DFT results

When CaZr(AsO4)2 (I-4m2) is calculated with r²SCAN, the volume is 12.4 Å³/atom.

We ran r²SCAN on Na₄B₅C₅ (Ima2, #46) and found that its volume is 10.2 Å³/atom.

When CsSn₂GeSb₃ (Pnma, #62) is calculated with HSE, the volume is 36.7 Å³/atom.

We ran r²SCAN+rVV10 on Y₄BiTe₄ (P3̄m1, #164) and found that its volume is 32.6 Å³/atom.

We ran HSE06+D3 on BaSnSeS₂ (Pnma, #62) and found that its volume is 24.5 Å³/atom.

We ran r²SCAN on Li₅Sn₂ (R3̄m, #166) and found that its volume is 18.1 Å³/atom. As measured, it has a volume of 18.37 Å³/atom (diffraction).

We ran r²SCAN on NbMo₄Ge₁₀ (I4/mmm, #139) and found that its volume is 15.3 Å³/atom.

When ZnCoO₂ (Pmc2₁, #26) is calculated with r²SCAN+U, the volume is 11.9 Å³/atom.

When PON (I212121) is calculated with r²SCAN, the volume is 12.4 Å³/atom.

When ZnMnS2 (P-4m2) is calculated with r²SCAN, the volume is 20.4 Å³/atom.

When LiCoSiO₄ (Imma, #74) is calculated with r²SCAN+U, the volume is 8.6 Å³/atom.

When Zr2AlSi (Amm2) is calculated with r²SCAN+rVV10, the volume is 18.7 Å³/atom.

We ran r²SCAN on NbRu (P4/mmm, #123) and found that its volume is 15.8 Å³/atom. Experimentally, it has a volume of 15.88 Å³/atom (diffraction).

We ran HSE on chalcopyrite CuGaTe2 (I-42d) and found that its volume is 27.6 Å³/atom.

We ran r²SCAN on Ba₂SnTaO₆ (Fm3̄m, #225) and found that its volume is 15.0 Å³/atom.

When CuMgVO₄(OH) (P2₁2₁2₁, #19) is calculated with r²SCAN, the volume is 10.2 Å³/atom.